Computed values

| formula | space group | case | expt. | functional | remark | result |
|---|---|---|---|---|---|---|
| Se$_{4}$SnTa | P$\bar{3}$m1, No. 164 | - | - | PBE+D3(BJ) | - | lattice parameter a 3.648 Å; c lattice constant 12.15 Å; crystallographic density D$_{x}$ 7.302 g/cm3; mean nearest-neighbour (NN) spacing 2.656 Å |
| molybdenum | Im$\bar{3}$m, No. 229 | at 10 GPa | Mo (Im-3m): product of resistivity and mean free path = 6.2 10⁻¹⁶ Ω m² (film, 295 K, by Fuchs' model, Fuchs-Sondheimer fit of resistivity against thickness); Mo (Im-3m) at ambient pressure: plasma energy = 5.78 eV (from infrared Drude fit, optical) | DFT (PBEsol) | - | electronic density of states near the Fermi level (within about 0.2 eV) 0.605 states/eV per atom; mean Fermi velocity ⟨v$_{F}$⟩ 8.317 10⁵ m/s; Drude plasma energy ħω_p averaged over directions 9.214 eV; ρ × λ (directional average) 5.579 10⁻¹⁶ Ω m² |
| F$_{12}$LiNi$_{5}$ | Cmmm, No. 65 | - | - | PBE+U | - | lattice parameter a 6.523 Å; b 6.650 Å; c lattice constant 9.248 Å |
| Sr2NiWO6 | I4/m | - | - | PBEsol+U | not the ground state | net magnetization 0.20 μB/atom |
| ClNSnSr | R3m, No. 160 | - | - | PET-MAD-S 1.6 (machine-learned potential) | - | softest optical mode frequency at q = 0 (negative if unstable) 65.13 1/cm |
| Al$_{3}$Co$_{8}$Er | P3m1, No. 156 | - | - | DFT (PBE) | - | formation energy from the elements -0.21 eV atom⁻¹ |
| ordered AlP$_{0.5}$As$_{0.5}$ | Pm, No. 6 | +1.6% uniaxial strain along [010], other dimensions held | - | PET-OMat-S+D3(BJ) (machine-learned potential) | - | strain energy 2.516 meV atom⁻¹; uniaxial normal stress (compression negative) 2.286 GPa |
| BiGeMgN | P3m1, No. 156 | - | - | HSE06 hybrid DFT | - | calculated bandgap energy 0.00 eV |
| MgS$_{2}$Te$_{2}$Zn$_{3}$ | P3m1, No. 156 | - | - | DFT (PBE) | - | formation energy from the elements -0.73 eV atom⁻¹ |
| Cd2MnO4 | Fmmm | - | - | DFT (PBEsol) | - | maximum local spin moment 2.498 μ_B |
| 21R-silicon carbide | - | +1.6% biaxial strain in the (0001) plane | unstrained SiC (6H, P63mc): hole mass = 1 m_e (single overall value) | vdW-DF-C09 | - | hole eff. mass (directional harmonic avg.) 0.502 m0 |
| Ga2BAsSb2 | I-4m2 | - | - | PET-MAD-S 1.6 (machine-learned potential) | - | softest optical mode frequency at q = 0 (negative if unstable) -103.9 1/cm |